Calculated properties

Formula	Symmetry	Case	observed	Theory	Remark	Result
HfCrN2	P4/mmm	-	-	PBE	-	volume 10.6 Å³/atom
Zn2InAlO5	P63/mmc	+2% equibiaxial strain in (0001), other strain components zero	-	LDA	-	energy relative to the unstrained cell 10.02 meV/atom; mean in-plane stress, positive in tension 7.420 GPa
ZrSSe	-	sheet	-	WC	doubtful	ionization energy 5.76 eV
alpha-CsCl	Pm-3m	ε_biax = +1.5% in the (001) plane	CsCl (Pm-3m): highest zone-centre phonon = 101 cm⁻¹ (film, far-infrared transmission)	LAK	without LO-TO splitting	top optical phonon 94 cm-1
ordered GaAs0.5Sb0.5	P3m1	-	-	SevenNet-l3i5 (machine-learned potential)	-	shear modulus (Hill average) 22.23 GPa; Young's modulus (Hill average) 57.14 GPa; elastic constant C11 74.06 GPa; elastic constant C12 29.33 GPa; elastic constant C13 26.90 GPa; elastic constant C33 85.05 GPa
Ag6MnO4	P42/nmc	-	-	PBE+U	-	energy of formation -0.56 eV/atom
ordered Hf0.75Zr0.25O2	P1	keeping the ZrTi3O8 lattice	-	LDA+U	-	mean electron mass 1.31 m_e
CdSn2O3	C2/m	uniaxial [010] strain of -1.2%	-	r²SCAN+D3(BJ)-ATM	-	volume 17.4 Å³/atom
Hf2TiC2N	P-3m1	-	-	MACE-MPA-0 (machine-learned potential)	-	energy of formation -1.26 eV/atom
mu-Nb6Co7	R-3m	ε_biax = +3% in the (0001) plane	-	PET-OMat-S (machine-learned potential)	-	volume 14.3 Å³/atom
TaNbN	Cm	ε_biax = -1.6% in the (001) plane	-	PBEsol	-	volume 12.9 Å³/atom
NbRu	P4/mmm	uniaxial [110] strain of -1%	-	PBE	-	calculated band gap 0.00 eV
FeB-type HfSi	-	ε_biax = +0.5% in the (001) plane	-	PBEsol	-	longest distance from Si to its first shell of neighbours 2.877 Å; strain normal to the (001) plane -0.263 %
SnSe	-	two-dimensional crystal	-	LDA	-	lattice constant a 4.195 Å; mean distance to the nearest neighbour 2.681 Å; height between the outermost atoms 2.682 Å
hcp Cd	P63/mmc	at 4.5 GPa	Cd (P63/mmc) at ambient pressure: a = 2.979, c = 5.617 Å (293 K); Cd (hexagonal, P63/mmc) at ambient pressure: density = 8.65 g/cm³ (298 K)	PBEsol	doubtful: the cell may not be fully relaxed	lattice constant a 3.009 Å; lattice constant c 4.970 Å; density 9.581 g/cm³; mean distance to the nearest neighbour 3.009 Å; shortest distance from Cd to its first shell of neighbours 3.009 Å; longest distance from Cd to its first shell of neighbours 3.032 Å
KMnSb	P4/nmm	-	volume = 29.00 Å³/atom (diffraction)	PET-OMat-S (machine-learned potential)	-	volume 30.9 Å³/atom
ScLaBiFeO6	R3	+1.5% uniaxial strain along [0001]	-	r²SCAN	not the ground state	lattice constant a 5.668 Å; lattice constant c 14.08 Å; density 6.926 g/cm³; mean distance to the nearest neighbour 2.082 Å; shortest distance from Sc to its first shell of neighbours 2.077 Å; longest distance from Sc to its first shell of neighbours 2.122 Å
HfMoN2	P-6m2	-	-	TPSS	doubtful	mean Fermi velocity 2.793 10⁵ m/s
InGa5P5Sb	P3m1	-	-	GFN1-xTB (tight binding)	-	elastic constant C44 26.03 GPa; Poisson's ratio (Hill average) 0.299; Vickers hardness (empirical estimate) 4.842 GPa; longitudinal speed of sound in a polycrystal 5.090 km/s; transverse speed of sound in a polycrystal 2.728 km/s; elastic Debye temperature 315.5 K
Al2CH2	I-4m2	-	-	PBEsol	-	volume 12.7 Å³/atom
TiSiC2	P3m1	-	-	r²SCAN	-	volume 11.7 Å³/atom
Fe2MnNiB4	Pm	-	-	MACE-MPA-0 (machine-learned potential)	-	energy of formation -0.36 eV/atom
MoS2	-	sheet	-	PBEsol	-	calculated band gap 1.79 eV
Ba2PCl	R-3m	+3% uniaxial strain along [1-100]	-	PBE	-	energy relative to the unstrained cell 4.641 meV/atom; uniaxial stress, positive in tension 1.353 GPa
Mn3IrN	Pm-3m	ε_biax = +0.5% in the (001) plane	-	PBEsol	doubtful	density 11.96 g/cm³; mean distance to the nearest neighbour 2.012 Å; shortest distance from Mn to its first shell of neighbours 1.851 Å; longest distance from Mn to its first shell of neighbours 1.866 Å; strain normal to the (001) plane -0.291 %
InSc3AlN5	Cm	-	-	r²SCAN	-	mean electron mass 0.51 m_e
Ti3Nb3C4	P-3m1	5 GPa	-	MACE-MPA-0 (machine-learned potential)	-	volume 12.7 Å³/atom
Sb2RuFeO6	R3	-	-	revTPSS	-	net moment 0.40 μB/atom
K3Au3Bi2	P-6m2	-	-	PET-OMat-S (machine-learned potential)	-	energy of formation -0.06 eV/atom
GeSb2S4	-	two-dimensional crystal	-	rev-vdW-DF2	doubtful	electron affinity 6.10 eV
Ag2Se	Pn-3m	-	Ag2Se (phase not stated): band gap = 0.15 eV (298 K, direct)	PBE+D3	doubtful	calculated band gap 1.45 eV
CuAu-ordered GaP0.5As0.5	P-4m2	-	GaP0.5As0.5 (alloy, F-43m): band gap = 2.0 eV (300 K)	GW (G0W0@LDA)	-	calculated band gap 1.30 eV